Al₂PAs (R3m, #160), under biaxial strain of +1.5% in the (11-20) plane | DFT-PBEsol | volume 22.1 Å³ per atom
moly disulfide, sheet, uniaxial ε = +3% along the shortest lattice translation | DFT (r2SCAN) | mean electron mass 0.40 electron masses
BiCl3, sheet, -1.6% uniaxial strain in its plane, at right angles to a shortest lattice vector | hybrid DFT (HSE06) | computed smallest direct gap 4.325 eV
FeNi3B3 (Cc) | DFT-PBE | shortest distance from Fe to its first shell of neighbours 2.039 Å | longest distance from Fe to its first shell of neighbours 2.154 Å
hcp copper | PET-OMat-S (machine-learned potential) | bulk modulus 143 GPa [experimental value: Cu (fcc, Fm-3m): bulk modulus 142 GPa]
indium trifluoride (Pm-3m, #221), at the lattice parameters of ScF₃ | DFT-PBE (remark: doubtful) | static permittivity 8.4
Ga₂NI (P3m1, #156) | DFT-PBE | computed band gap 0.00 eV
W₂Se₃Te (P3m1, #156), +1% biaxial strain parallel to (0001), zero out-of-plane strain | DFT (r2SCAN) | mean electron mass 0.48 electron masses
hafnium(IV) carbide (R3m, #160), under biaxial strain of +1.2% in the (11-20) plane | DFT-PBEsol | computed band gap 0.44 eV
Sc₂AlN₃ (C2/m, #12), [100] axis strained uniaxially by -4.5% | DFT-PBEsol | longest distance from N to its first shell of neighbours 2.282 Å | mean transverse strain 0.966 %
BaPbZr₂O₆ (I4mm, #107), [100] axis strained uniaxially by -0.5% | DFT-PBEsol | computed smallest direct gap 3.328 eV
In₃AlP₂As₂ (C2, #5) | rSCAN | computed band gap 1.11 eV
NaCuClBr (R3m, #160) | MACE-MPA-0 (machine-learned potential) | volume 23.8 Å³ per atom
Ti3HfCN3 (R3m), -1% biaxial strain in the (0001) plane | optB88-vdW | density of states within about 0.2 eV of the Fermi level 0.356 states/eV per atom | energy relative to the unstrained cell 3.729 meV/atom | mean in-plane stress, positive in tension -5.704 GPa
gamma-silver sulfoiodide | rSCAN (remark: doubtful: it includes the strain energy of another functional's geometry) | energy of formation -0.21 eV per atom
SnGeSi14 (P-42m), +1.6% biaxial strain in the (001) plane | DFT-PBE | energy relative to the unstrained cell 4.976 meV/atom | mean in-plane stress, positive in tension 2.317 GPa
Pd6GeSi2 (P-62m), +1% biaxial strain in the (0001) plane | MACE-MPA-0 (machine-learned potential) | volume 14.8 Å³ per atom
Cd4ZnSeS4 (Cm), -2.4% uniaxial strain along [010] | SevenNet-l3i5 (machine-learned potential) | energy relative to the unstrained cell 2.154 meV/atom | uniaxial stress, positive in tension -1.122 GPa
Ti₃Al₅ (Pmmm, #47), [100] axis strained uniaxially by +1% | DFT (r2SCAN) | computed band gap 0.00 eV
ReSeTe, sheet | DFT-PBE | work function 4.03 eV
MgHg₃S₄ (Pm, #6) | LAK (remark: doubtful: it includes the strain energy of another functional's geometry) | energy of formation -0.46 eV per atom
Cu₂MnSn (Ama2, #40) | DFT-PBEsol (remark: not the ground state) | energy of formation 0.09 eV per atom
GeSiSb2Cl2 (Pmm2) | DFT (LDA) | computed band gap 0.00 eV
delta-AuSn (P63/mmc) | DFT-PBEsol | density of states within about 0.2 eV of the Fermi level 0.317 states/eV per atom | mean Fermi velocity 11.41 10⁵ m/s | Drude plasma energy (mean over directions) 7.374 eV | Drude plasma energy (in the basal plane) 7.592 eV | Drude plasma energy (along c) 6.916 eV | resistivity times mean free path, ρλ (mean over directions) 10.90 10⁻¹⁶ Ω m²
Sn₃GeSi₂N₈ (Pm, #6), under biaxial strain of -2.4% in the (001) plane | DFT-PBEsol | lattice constant a 8.035 Å | lattice constant b 3.100 Å | lattice constant c 8.330 Å | density 5.439 g/cm³ | mean distance to the nearest neighbour 1.833 Å | shortest distance from Sn to its first shell of neighbours 1.981 Å
YSc₄InN₆ (Cm, #8), [010] axis strained uniaxially by -4.5% | DFT (LDA) | hole mass (harmonic mean over directions) 0.461 m_e
WMoS₄ (P-6m2, #187), [11-20] axis strained uniaxially by +2.4% | revPBE | computed band gap 0.80 eV [experimental value: unstrained WMoS4 (alloy, P63/mmc): band gap 1.4 eV (photoluminescence at ambient conditions)]
NaBaIn₃P₄ (P-43m, #215) | DFT-PBE (remark: doubtful) | longitudinal speed of sound in a polycrystal 3.541 km/s | transverse speed of sound in a polycrystal 1.245 km/s | elastic Debye temperature 135.9 K
PtPdZn₂ (Pmmm, #47) | DFT (r2SCAN) (remark: doubtful: it includes the strain energy of another functional's geometry) | energy of formation -0.61 eV per atom
ZrPtS2Se2, sheet, +3.2% biaxial strain in its plane | DFT-PBE (remark: doubtful: the k-points may have missed a band edge, or a crossing of bands) | mean electron mass 0.44 electron masses
cadmium monosulfide (P3m1, #156), under biaxial strain of -3% in the (0001) plane | DFT (r2SCAN) | mean electron mass 0.15 electron masses [experimental value: unstrained CdS (P63mc): electron mass 0.21 m_e (average weighted mass)]
Fe₂SSe (P-6m2, #187), under 4 GPa | DFT (LDA) | density of states within about 0.2 eV of the Fermi level 0.929 states/eV per atom | mean Fermi velocity 2.718 10⁵ m/s